{"compound": "KHgAsCl6", "space_group": "P312", "method": "HSE06", "calculated smallest direct band-gap energy Eg,dir [eV]": 4.05, "calculated band gap with SOC [eV]": 3.70, "calculated Eg^dir (with SOC) [eV]": 4.05}
{"compound": "KTlVCl4", "space_group": "I4mm", "method": "r2SCAN+U+rVV10", "calculated smallest direct band-gap energy Eg,dir [eV]": 2.97, "calculated band gap with SOC [eV]": 2.64}
{"compound": "DyAgSe2", "space_group": "I41md", "method": "r2SCAN", "remark": "4f levels left out", "calculated smallest direct band-gap energy Eg,dir [eV]": 2.08}
{"compound": "BiRhO3", "space_group": "R3c", "experimental value": "BiRhO3 (Pnma): band gap = 1.3 eV (powder, diffuse reflectance)", "method": "HSE06", "calculated smallest direct band-gap energy Eg,dir [eV]": 2.36, "calculated band gap with SOC [eV]": 1.83, "calculated Eg^dir (with SOC) [eV]": 2.33}
{"compound": "C6H7NO2", "space_group": "P-1", "method": "HSE06", "calculated smallest direct band-gap energy Eg,dir [eV]": 5.25, "calculated band gap with SOC [eV]": 5.04}
{"compound": "CrVO4-type vanadium(III) phosphate", "method": "HSE06", "calculated smallest direct band-gap energy Eg,dir [eV]": 3.21}
{"compound": "BaRhIrO6", "space_group": "P312", "method": "HSE06", "calculated smallest direct band-gap energy Eg,dir [eV]": 0.63, "calculated band gap with SOC [eV]": 0.00}
{"compound": "C12H8Hg2I4N6", "space_group": "P-1", "method": "HSE06", "calculated smallest direct band-gap energy Eg,dir [eV]": 2.03, "calculated band gap with SOC [eV]": 1.81, "calculated Eg^dir (with SOC) [eV]": 1.87}
{"compound": "Pm2P3N7", "space_group": "C2/c", "method": "HSE06", "remark": "4f levels left out", "calculated smallest direct band-gap energy Eg,dir [eV]": 4.00}
{"compound": "SrCaZnSbAs", "space_group": "Cmc21", "method": "HSE06", "calculated smallest direct band-gap energy Eg,dir [eV]": 0.94, "calculated band gap with SOC [eV]": 0.79, "calculated Eg^dir (with SOC) [eV]": 0.79}
{"compound": "Mn3SnBr8", "space_group": "R-3m", "method": "HSE06", "calculated smallest direct band-gap energy Eg,dir [eV]": 3.56, "calculated band gap with SOC [eV]": 3.41}
{"compound": "Rb2AuBr7", "space_group": "I4/mmm", "method": "HSE06", "calculated smallest direct band-gap energy Eg,dir [eV]": 1.96, "calculated band gap with SOC [eV]": 1.81, "calculated Eg^dir (with SOC) [eV]": 1.96}
{"compound": "Cs2ReCl5F", "space_group": "I4mm", "method": "r2SCAN+rVV10", "calculated smallest direct band-gap energy Eg,dir [eV]": 1.93, "calculated band gap with SOC [eV]": 1.83}
{"compound": "LiAsF6·H2O", "space_group": "Imma", "method": "HSE06", "calculated smallest direct band-gap energy Eg,dir [eV]": 7.10, "calculated band gap with SOC [eV]": 7.10}
{"compound": "CdInCrO4", "space_group": "Imma", "method": "HSE06", "calculated smallest direct band-gap energy Eg,dir [eV]": 2.92}
{"compound": "Rb3ScU2S6", "space_group": "C2/m", "method": "HSE06", "calculated smallest direct band-gap energy Eg,dir [eV]": 0.66}
{"compound": "MoP4O12", "space_group": "C2/c", "method": "r2SCAN+U", "calculated smallest direct band-gap energy Eg,dir [eV]": 1.90}
{"compound": "Na2UNpN4", "space_group": "P2/m", "method": "HSE06", "calculated smallest direct band-gap energy Eg,dir [eV]": 1.30}
{"compound": "samarium selenite", "space_group": "P-1", "method": "HSE06", "remark": "4f levels left out", "calculated smallest direct band-gap energy Eg,dir [eV]": 5.34}
{"compound": "Ba2PdO3", "space_group": "Immm", "method": "GW (G0W0@HSE06)", "calculated smallest direct band-gap energy Eg,dir [eV]": 2.89, "quasi-particle pole strength at the valence band top": 0.77, "quasiparticle renormalization factor Z at the CBM": 0.79, "calculated band gap with SOC [eV]": 2.42, "calculated Eg^dir (with SOC) [eV]": 2.88}
{"compound": "RbLiGa2H8", "space_group": "R-3", "method": "HSE06", "calculated smallest direct band-gap energy Eg,dir [eV]": 6.45, "calculated band gap with SOC [eV]": 6.19}
{"compound": "Cd2ScTaO6", "space_group": "P21/c", "method": "HSE06", "calculated smallest direct band-gap energy Eg,dir [eV]": 4.23, "calculated band gap with SOC [eV]": 4.22, "calculated Eg^dir (with SOC) [eV]": 4.22}
{"compound": "Cu2ZnGeTe3S", "space_group": "Cm", "method": "HSE06", "calculated smallest direct band-gap energy Eg,dir [eV]": 0.70, "calculated band gap with SOC [eV]": 0.38, "calculated Eg^dir (with SOC) [eV]": 0.61}
{"compound": "C8H10N4O4", "space_group": "P-1", "method": "HSE06", "calculated smallest direct band-gap energy Eg,dir [eV]": 3.74, "calculated band gap with SOC [eV]": 3.74}
{"compound": "CsGaThS4", "space_group": "P21/m", "method": "HSE06", "calculated smallest direct band-gap energy Eg,dir [eV]": 3.28, "calculated band gap with SOC [eV]": 3.05, "calculated Eg^dir (with SOC) [eV]": 3.28}
{"compound": "KInSiF6", "space_group": "P312", "method": "HSE06", "calculated smallest direct band-gap energy Eg,dir [eV]": 5.34, "calculated band gap with SOC [eV]": 5.27}
{"compound": "BaNd2PtO5", "space_group": "P4/mbm", "method": "HSE06", "remark": "4f levels left out", "calculated smallest direct band-gap energy Eg,dir [eV]": 3.95, "calculated band gap with SOC [eV]": 3.64, "calculated Eg^dir (with SOC) [eV]": 3.78}
{"compound": "SrMn2Cl6", "space_group": "P-31m", "method": "HSE06", "calculated smallest direct band-gap energy Eg,dir [eV]": 5.26}
{"compound": "SrGaAlS4", "space_group": "P4/nbm", "method": "HSE06", "calculated smallest direct band-gap energy Eg,dir [eV]": 4.11, "calculated band gap with SOC [eV]": 3.74}
{"compound": "Y2Sc4Te9", "space_group": "P-3c1", "method": "HSE06", "calculated smallest direct band-gap energy Eg,dir [eV]": 1.38, "calculated band gap with SOC [eV]": 1.02, "calculated Eg^dir (with SOC) [eV]": 1.10}
{"compound": "Dy3CuSiS7", "space_group": "P63", "method": "HSE06", "remark": "4f levels left out", "calculated smallest direct band-gap energy Eg,dir [eV]": 2.95}
{"compound": "Rb3SF", "space_group": "P4/mbm", "method": "HSE06", "calculated smallest direct band-gap energy Eg,dir [eV]": 3.24, "calculated band gap with SOC [eV]": 3.22}